Calculated properties

Ge3Os8Ti5 (space group No. 221) by r2SCAN meta-GGA → volume per atom 14.2 Å³ per atom
AlNi15Sb2W2 (space group No. 166) by r2SCAN meta-GGA → volume per atom 11.9 Å³ per atom
Hg8Mg2S9Se (space group No. 115) by r2SCAN+rVV10 → volume per atom 25.3 Å³ per atom
BaSnTeO6 (space group P312) by r2SCAN meta-GGA → volume per atom 15.9 Å³ per atom
CdO4Sc2 (space group No. 63) by r2SCAN meta-GGA → volume per atom 11.7 Å³ per atom
Ca4Cl10KRb (space group No. 12) by r2SCAN+rVV10 → volume per atom 34.5 Å³ per atom
Co2LaO8PrSrTh (space group No. 28) by HSE06 hybrid DFT → volume per atom 14.0 Å³ per atom
Mn4Rh3Te4 (space group I-42m) by r2SCAN meta-GGA → volume per atom 20.4 Å³ per atom
YTe2 (space group C2/m) by r2SCAN meta-GGA → volume per atom 35.4 Å³ per atom
K2MgS2SiTe2 (space group No. 113) by r2SCAN meta-GGA → volume per atom 28.7 Å³ per atom
Al7HN7NaO (space group No. 12) by r2SCAN meta-GGA → volume per atom 10.4 Å³ per atom
Cd2Cl12Zn5 (space group No. 8) by r2SCAN+rVV10 → volume per atom 24.7 Å³ per atom
MgN4TiZr2 (space group No. 166) by MS2 → volume per atom 11.0 Å³ per atom
ZrSbPS2 (space group R3m) by r2SCAN+rVV10 → volume per atom 24.5 Å³ per atom
CaBi4O9 (space group P2/c) by r2SCAN meta-GGA → volume per atom 14.7 Å³ per atom
AsH4Si2 (space group No. 148) by r2SCAN meta-GGA → volume per atom 34.3 Å³ per atom
N3NaZr2 (space group No. 164) by r2SCAN meta-GGA → volume per atom 12.9 Å³ per atom
CSi3W2Zr3 (space group No. 193) by r2SCAN meta-GGA → volume per atom 15.3 Å³ per atom
GaInS2 (space group No. 160) by r2SCAN+rVV10 → volume per atom 23.9 Å³ per atom
HgMgO2 (space group No. 166) by HSEsol → volume per atom 13.0 Å³ per atom
C3NTi4 (space group No. 221) by DFT (PBEsol) → volume per atom 9.7 Å³ per atom
Cu3La (space group No. 71) by r2SCAN+rVV10 → volume per atom 17.0 Å³ per atom
OTi3 (space group No. 182) by r2SCAN meta-GGA → volume per atom 13.5 Å³ per atom [experimental value: OTi3 (P-31c): volume = 13.72 Å³/atom (diffraction)]
Hf31RuO64 (space group Cm) by r2SCAN meta-GGA → volume per atom 11.2 Å³ per atom